DFT results

When SeOF2 (P21/m) (at 4 GPa) is calculated with PBEsol+D3, the calculated direct band gap is 3.919 eV. When zinc-blende BP (F-43m) (+2% uniaxial strain along [110], other dimensions held) is calculated with GFN1-xTB (tight binding), the calculated direct band gap is 2.893 eV. Experimentally, BP (F-43m) has a smallest direct gap of 4.25 eV (film, photo- and electroreflectance). We ran HISS on ordered Cd₀.₅Zn₀.₅Se (P3m1) and found that its calculated direct band gap is 2.067 eV. In experiments on Cd0.5Zn0.5Se (alloy, F-43m), the band gap is 2.1 eV (experimental value quoted from Adachi's 2009 compilation). We ran PBEsol on Cd₃Mg₂SeTe₄ (I4̄m2) (at 1 GPa) and found that its calculated direct band gap is 1.091 eV.